Compound & Space group & Functional & Remark & Result & experimental value \\
\hline
LiAl2Se3Br & Cm & DFT (PBEsol) & - & total magnetic moment per atom 0.00 μB per atom & - \\
LaRa$_{2}$I$_{2}$Br$_{5}$ & P2$_{1}$/m & r2SCAN+rVV10 & without LO-TO splitting & highest phonon wavenumber at q = 0 (without LO–TO splitting) 152 cm^-1 & - \\
W$_{3}$TiCs$_{2}$O$_{12}$ & R$\bar{3}$m & r2SCAN, on the structure from HSE06 & - & optical relative permittivity at the r²SCAN level 5.33 & - \\
PbLuCuSe3 & Cmcm & r2SCAN meta-GGA & - & D$_{calc}$ 8.02 g/cm3; energy above the convex hull of competing phases -1 meV atom⁻¹; cohesive energy E$_{c}$ 4.24 eV per atom & PbLuCuSe3 (orthorhombic): density = 8.09 g/cm³ (calculated from X-ray cell) \\
Zr$_{5}$Ge$_{3}$ & P6$_{3}$/mcm & r2SCAN meta-GGA & - & atomic volume 19.9 A^3/atom & - \\
CuNb$_{8}$Ti$_{2}$ & I4/mmm & anisotropic Eliashberg theory in r2SCAN & - & anisotropic Migdal–Eliashberg critical temperature T$_{c}$ calculated with r²SCAN 12.8 K & - \\
Zr$_{3}$Rb$_{4}$Se$_{14}$ & C2/c & r2SCAN+rVV10 & - & atomic volume 30.6 A^3/atom & volume = 29.84 Å³/atom (153 K, diffraction) \\
half-Heusler RhTiSb & - & r2SCAN meta-GGA & - & m$_{h}$* along the heaviest direction 0.94 mₑ; vertical energy spacing from the valence band edge to the next band below 0.00 eV; smallest vertical gap to the next band up among states near the conduction band edge 0.15 eV; minimum VB1–VB2 splitting over states near the VBM 0.00 eV & - \\
Ta$_{3}$LiN$_{4}$ & Pnnm & r2SCAN meta-GGA & - & atomic volume 10.1 A^3/atom & - \\
ScCsP$_{2}$O$_{7}$ & R3m & HSE06 hybrid DFT & - & theoretical minimum direct band gap 6.29 eV & - \\
TcMo$_{2}$W & Fm$\bar{3}$m & r2SCAN meta-GGA & - & atomic volume 15.4 A^3/atom & - \\
Lu$_{2}$Te$_{4}$O$_{11}$ & C2/c & r2SCAN+rVV10 & - & formation energy per atom -2.03 eV per atom & - \\